Compound; Space group; System; Method; Remark; Result; measured
MoZn; P2₁/m; -; DFT (PBEsol); -; E_f 0.1 eV per atom; -
TiNiGe; P6̄2m; -; hybrid DFT (HSE06); -; "density of states within about 0.4 eV of the Fermi energy 0.374 states/eV per atom; GH 85.42 GPa; modulus of elasticity (Hill average) 220.2 GPa; elastic modulus C11 263.8 GPa; elastic modulus C12 112.9 GPa; elastic modulus C13 139.2 GPa"; -
Ag₂HgSnTeSe₃; Cm; -; hybrid DFT (HSE06); -; calculated direct band gap 0.260 eV; -
Na₃In₃Se₄S₂; C2/m; -; DFT (r2SCAN); -; "density 4.737 g cm⁻³; mean nearest-neighbour distance 2.764 Å; lattice constant a 6.786 Å; unit-cell edge length b 11.77 Å; unit cell dimension c 6.963 Å; β (conventional cell) 90.17 °"; -
Ge3C; C2/m; -; DFT (r2SCAN); -; density of states within about 0.2 eV of the Fermi energy 0.048 states/eV per atom; -
Mn2N; P63/mmc; +2.4% biaxial strain in the (0001) plane; hybrid DFT (HSE06); -; calculated Eg 0.0 eV; -
BaHfN₂; I4̄2d; -; SevenNet-0+D3(BJ) (machine-learned potential); -; cell volume per atom 19 Å^3/atom; -
AgGaCl₃Br; P1; -; GW (G0W0@HSE06); -; calculated Eg 6.1 eV; -
TlGaSSe; P63mc; -; rVV10; -; cell volume per atom 27 Å^3/atom; -
BaPbSSe; R3m; -; DFT (r2SCAN); without LO-TO splitting; highest optical phonon frequency at Γ 196 cm⁻¹; -
ordered Mg₀.₂Cd₀.₂Zn₀.₆S; R3m; (0001) biaxial strain, ε = -2%; DFT (r2SCAN); without LO-TO splitting; highest optical phonon frequency at Γ 411 cm⁻¹; -
NaLaYAg; P4mm; -; DFT (PBEsol); -; E_f 0.0 eV per atom; -
Cd4STe3; Amm2; -; DFT (r2SCAN); -; "lattice constant a 4.518 Å; unit-cell edge length b 9.049 Å; unit cell dimension c 12.75 Å; density 5.506 g cm⁻³; mean nearest-neighbour distance 2.696 Å"; -
BaAuSi₂Ge; I4mm; -; r2SCAN+D3(BJ); -; E_f -0.4 eV per atom; -
RbK₂ScCl₆; R3̄; +1.5% axial strain in the [112̄0] direction; r2SCAN+D3(BJ); -; "frequency of the lowest Γ-point optical mode (negative values denote imaginary frequencies) 59.75 cm⁻¹; mean electronic dielectric constant ε∞ 2.483; directionally averaged long-wavelength refractive index 1.576"; -
titanium(IV) oxide-II; Pbcn; -; Buckingham (force field); -; cell volume per atom 10 Å^3/atom; TiO2 (P42/mnm): volume = 10.40 Å³/atom (diffraction)
BaSrTe2; R3m; -; PBEsol+D3(BJ); without LO-TO splitting; highest optical phonon frequency at Γ 156 cm⁻¹; -
LuPd₂Ag; P4/mmm; -; DFT (r2SCAN); -; "density of states within about 0.2 eV of the Fermi energy 0.415 states/eV per atom; average Fermi velocity 3.019 10⁵ m/s"; -
Hg₃S₂Se; C2/c; -; PET-OMat-S (machine-learned potential); without LO-TO splitting; highest optical phonon frequency at Γ 343 cm⁻¹; -
ordered LiTlS₀.₅Te₁.₅; C2; (001) biaxial strain, ε = -0.5%; GW (G0W0@r2SCAN); -; calculated direct band gap 1.540 eV; -
Sc3GaO; Pmmm; -; hybrid DFT (HSE06); doubtful: it includes the strain energy of another functional's geometry; E_f -1.5 eV per atom; -
Cs₂Cd₂SnTe₄; C2/m; -; DFT (r2SCAN); -; orientationally averaged effective hole mass (harmonic average) 0.843 m₀; -
LiZnAs (lithium zinc arsenide); P6₃mc; -; PET-OMAD-S (machine-learned potential); -; cell volume per atom 16 Å^3/atom; -
CsRbCaH4; I4mm; -; PBEsol+D3(BJ); -; "frequency of the lowest Γ-point optical mode (negative values denote imaginary frequencies) 57.56 cm⁻¹; mean electronic dielectric constant ε∞ 3.366; directionally averaged long-wavelength refractive index 1.835; refractive index difference ne − no -0.013"; -